Simulation summary

## Sc2SbTe (No. 166)
WC results
theoretical E_gap: 0.00 eV

## MnAg3 (I4/mmm)
MACE-MPA-0 (machine-learned potential) results
remark: not the ground state
volume: 17.4 Å³ per atom

## aluminum arsenate (AlAsO4) (No. 20)
HSEsol results
theoretical lowest direct bandgap: 6.129 eV

## Na5CuN2 (No. 139), at 4 GPa
r2SCAN results
ΔV/V_0: -10.10 %

## LuBiSi2O7 (No. 5)
HSE06 results
volume: 13.2 Å³ per atom

## La2Fe2O3S2 (No. 139), spins alternating (101) planes
r2SCAN results
highest spin moment of any atom: 3.215 μB
experimental value: La2Fe2O3S2 (anti-Sr2MnO2Mn2Sb2 type, tetragonal, I4/mmm): ordered moment = 3.3 μB (for Fe, 1.8 K, neutron powder diffraction)

## Sc2AuIn8 (P4/mmm)
HSE06 results
N(E) within ~0.4 eV of E_F: 0.363 states/eV per atom

## TiIrRhCd (No. 216)
PBEsol results
ΔH_f: -0.47 eV atom⁻¹

## OCl2 (No. 141), at 0.5 GPa
rev-vdW-DF2 results
volume: 20.2 Å³ per atom

## BaSr2ZnTe4 (No. 10)
PBEsol results
ΔH_f: -1.19 eV atom⁻¹

## C6H22Br4N2Sn (No. 2), at 4 GPa
rVV10 results
CBM effective mass: 1.07 m0

## PbCuF4 (No. 12)
r2SCAN results
magnetization M: 0.17 μ_B/atom

## Cu2InGa4 (C2/m), +3% biaxial strain in the (100) plane
r2SCAN results
volume: 17.8 Å³ per atom

## WSnPtS6 (No. 156)
HSE06 results
remark: doubtful: it includes the strain energy of another functional's geometry
ΔH_f: -0.37 eV atom⁻¹

## Ru3NiGe4 (No. 6)
PBEsol results
ΔH_f: -0.29 eV atom⁻¹

## COSe (R3m), +4.5% biaxial strain in the (10-10) plane
r2SCAN+D3(BJ) results
ΔE vs. the undeformed cell: 4.400 meV atom⁻¹
average in-plane normal stress (+ tensile, − compressive): 0.560 GPa

## ZrTiO4 (P-421m), +2% uniaxial strain along [001], other dimensions held
GW (G₀W₀@r2SCAN) results
theoretical E_gap: 3.76 eV
experimental value: unstrained ZrTiO4 (alloy, Pbcn): band gap = 3.65 eV (diffuse reflectance at room temperature)

## vanadium dioxide (VO2) (No. 58), on the lattice of MnO2
WC results
N(E) within ~0.2 eV of E_F: 0.494 states/eV per atom
spin polarisation in the vicinity of the Fermi level: 89.71 %
highest spin moment of any atom: 0.880 μB

## HfCr3C2N2 (C2/m)
r2SCAN results
ΔH_f: -0.33 eV atom⁻¹

## Hf3Ti3Ir2 (No. 155)
OFR2 results
remark: doubtful: it includes the strain energy of another functional's geometry
ΔH_f: -0.51 eV atom⁻¹

## C7H4BrNO (No. 4), at 4 GPa
GW (G₀W₀@PBEsol) results
theoretical E_gap: 4.39 eV

## merenskyite (palladium ditelluride), -1.5% biaxial strain in the (10-10) plane
LDA results
volume: 23.1 Å³ per atom
experimental value: unstrained PdTe2 (P-3m1): volume = 23.90 Å³/atom (113 K, diffraction)

## SiGe5O12 (No. 8), at 3 GPa
r2SCAN results
volume: 13.3 Å³ per atom

## HgZn4S3Se2 (No. 44), +2.4% biaxial strain in the (100) plane
PBEsol results
volume: 22.3 Å³ per atom